Simulation summary

## C14H14Cl2N2O4Pt (space group C2/c, no. 15), under 3 GPa pressure
HSE06+D3 results
lattice constant a: 13.07 Å
lattice parameter b: 7.936 Å
lattice constant c: 13.53 Å
ρ_calc: 2.574 g/cm^3
mean nearest-neighbour distance: 1.229 Å
smallest first-neighbour distance of nitrogen: 1.337 Å
experiment: C14H14Cl2N2O4Pt (C2/c): a = 13.056, b = 8.203, c = 15.312 Å (single crystal, 150 K, single-crystal X-ray diffraction, on the paper's own axes)